Calculated properties

| compound | space group | case | measured | theory | formation enthalpy [eV/atom] |
|---|---|---|---|---|---|
| Mg3P2O8 | Cmce, orthorhombic | - | Mg3P2O8 (P21/c): formation enthalpy = -3780 kJ/mol (powder, 298 K, tabulated thermochemical value) | r2SCAN | -2.8 |
| CoFeTi2Si | Cm, monoclinic | - | - | r2SCAN | -0.5 |
| IrCoO3 | P-1, triclinic | - | - | r2SCAN+U | -1.0 |
| Sn3Sc2Ba | P6/mmm, hexagonal | - | - | r2SCAN | -0.5 |
| rock-salt CaTe | - | - | formation enthalpy = -263.6 kJ/mol (B1, 298.15 K) | r2SCAN+rVV10 | -1.9 |
| La2PdS5 | Pbam | - | - | r2SCAN+rVV10 | -1.7 |
| GeS2 | P6222, hexagonal | - | GeS2 (phase not stated): formation enthalpy = -125.4 kJ/mol (298 K) | r2SCAN+rVV10 | -0.1 |
| BiCa | P63/mmc, hexagonal | treated as non-magnetic | - | r2SCAN | -0.9 |
| AuZrMg2 | P-3, trigonal | - | - | r2SCAN | -0.4 |
| Nb2SrO5 | Cmmm, orthorhombic | - | - | r2SCAN | -3.0 |
| Cu2Se | P43212, tetragonal | - | Cu2Se (phase not stated): formation enthalpy = -59 kJ/mol (298 K) | r2SCAN | -0.1 |
| NiZn3Te5 | Cm, monoclinic | - | - | r2SCAN+rVV10 | -0.4 |